Crystal, Space group, Case, experiment, Method, Remark, Result
trigonal V5HfC3N3, "P3m1, No. 156", -, -, PBEsol, -, elastic constant C33 609.5 GPa; elastic constant C44 114.6 GPa; Poisson's ratio (Hill average) 0.281; longitudinal speed of sound in a polycrystal 8.155 km/s; transverse speed of sound in a polycrystal 4.499 km/s; elastic Debye temperature 714.9 K
tetragonal Zr2MgGe, "P4/mmm, No. 123", -, -, PBEsol, -, lowest optical phonon at the zone centre (negative if imaginary) 137.6 cm⁻¹
ScSi2NbO8, I-4m2, -, -, LDA, -, calculated band gap 2.9 eV
monoclinic ordered CuIn0.5Al0.5O2, "P2/m, No. 10", -, -, mBJ, -, mean electron effective mass 0.64 m_e
trigonal Ca2BaBr6, "P-31m, No. 162", +2.4% uniaxial deformation along [0001], -, LDA, -, "energy relative to the unstrained cell 0.664 meV/atom; uniaxial stress, positive in tension 0.298 GPa"
PdSn2, Fm-3m, +3% uniaxial strain along [001], -, PET-OMAD-S (machine-learned potential), -, lowest optical phonon at the zone centre (negative if imaginary) 114.9 cm⁻¹
monoclinic ThZnBr6, "C2/m, No. 12", -, -, PET-MAD-S 1.6+D3(BJ) (machine-learned potential), -, shear modulus (Hill average) 10.82 GPa; Young's modulus (Hill average) 26.62 GPa; Poisson's ratio (Hill average) 0.230
tetragonal Au2VNb, "P4/mmm, No. 123", "(110) biaxial strain, ε = +1.5%", -, HSE03, -, volume 16 Å³/atom
zincblende MgS, -, -, MgS (Fm-3m): volume 17.61 Å³/atom (diffraction), vdW-DF2, -, volume 24 Å³/atom
cubic ordered Mn3Al0.5Ga0.5N, "Fm-3m, No. 225", -, -, HSE06, doubtful; without LO-TO splitting, highest zone-center phonon frequency 542 cm-1
BaCaIrAgN, Imma, -1% biaxial strain in the (001) plane, -, PBEsol, -, "density of states within about 0.2 eV of the Fermi level 0.412 states/eV per atom; energy relative to the unstrained cell 2.829 meV/atom; mean in-plane stress, positive in tension -2.144 GPa"
TiMgO3 perovskite, "Pnma, No. 62", -, TiMgO3 (R-3): volume 10.25 Å³/atom (diffraction), Hartree-Fock, -, volume 10 Å³/atom